With GGA-PBE, we obtain for Ba3SiSe (P3m1, #156) a formation energy per atom of -0.8 eV per atom.
With GGA-PBE, we obtain for CrFeBAs (Pmn21) a calculated density of 7.032 g cm⁻³, a mean distance to the closest neighbouring atom of 2.119 angstrom, an a-axis length of 3.021 angstrom, a lattice constant b of 6.206 angstrom, a length of lattice vector c of 4.877 angstrom and a mean distance between the arsenic site and the 9 closest atoms of 2.526 angstrom.
Calculations on B2 AuZn (biaxial ε∥ = -1.2%, (001) plane) with GGA-PBEsol yield a volume of 15 A^3/atom. Experimentally, unstrained AuZn (Pm-3m) has a volume of 15.48 Å³/atom (diffraction).
With GGA-PBE, we obtain for Ni6InAs (P4/mmm, #123) (remark: doubtful) an electronic density of states near the Fermi level (within about 0.2 eV) of 0.633 states/eV per atom.
With PET-MAD-S 1.6+D3(BJ) (machine-learned potential), we obtain for zirconium(IV) sulfide (I4_1/amd, #141) a volume of 23 A^3/atom.
With r²SCAN, we obtain for W3ReS4Se4 (P3m1, #156) an electronic density of states near the Fermi level (within about 0.4 eV) of 0.229 states/eV per atom.
Calculations on potassium manganese trifluoride (P4/mmm, #123) with MACE-MPA-0 (machine-learned potential) yield a volume of 16 A^3/atom. Experiment gives KMnF3 (Pm-3m) a volume of 14.70 Å³/atom (298 K, diffraction).
Calculations on TiTaRu2 (P4/mmm) with GGA-PBEsol yield an electronic density of states near the Fermi level (within about 0.2 eV) of 0.778 states/eV per atom, a ⟨vF⟩ of 3.469 10⁵ m/s, an arithmetic mean of the Voigt and Reuss shear moduli of 85.48 GPa, a Hill-averaged Young's modulus of 230.3 GPa, a C11 of 376.1 GPa and a C12 of 154.8 GPa.
With PET-OMat-S+D3(BJ) (machine-learned potential), we obtain for B20 cobalt monosilicide (biaxial ε∥ = -1.5%, (001) plane) a strain energy of 6.811 meV atom⁻¹ and a mean biaxial stress (tension positive) of -7.088 GPa.
With GGA-PBEsol, we obtain for La2Co3 (Cmce, #64) ((001) in-plane biaxial strain of +2%, no out-of-plane cell relaxation) an electronic density of states near the Fermi level (within about 0.2 eV) of 1.031 states/eV per atom, a spin polarization near the Fermi level of -31.48 % and a mean biaxial stress (tension positive) of 3.337 GPa.
Calculations on In3GaSe3S (P3m1, #156) (at p = 2 GPa) with r2SCAN+D3(BJ) yield a relative volume change of -5.686 %.
Calculations on ZrTiSn2S8 (C2/m, #12) with BLYP (remark: doubtful: it includes the strain energy of another functional's geometry) yield a formation energy per atom of -0.8 eV per atom.
With PBE+U, we obtain for CsV4O8 (Cm, #8) a largest atomic spin magnetic moment of 1.860 μB.
Calculations on SmNi9In2 (P4/mbm, #127) with GGA-PBE yield an a-axis length of 8.245 angstrom and a length of lattice vector c of 4.855 angstrom. Experimentally, SmNi9In2 (P4/mbm) has a = 8.236, c = 4.83 Å (YNi9In2 type).
Calculations on PZO (Pm-3m, #221) (in the PbTiO3 lattice) with MACE-MPA-0 (machine-learned potential) yield a bulk modulus B0 of 301 GPa. Experimentally, unstrained PbZrO3 (orthorhombic (I), Pbam) has a bulk modulus of 154 GPa (K0' fixed at 4, Birch-Murnaghan fit, X-ray diffraction).
Calculations on MnFe4Co3 (Pm) (-1.5% uniaxial strain along [001], other dimensions held) with GGA-PBEsol yield an electronic density of states near the Fermi level (within about 0.2 eV) of 0.967 states/eV per atom, a spin polarization near the Fermi level of 1.75 %, a largest atomic spin magnetic moment of 2.507 μB, a strain energy of 3.708 meV atom⁻¹ and a uniaxial stress (tension positive) of -6.195 GPa.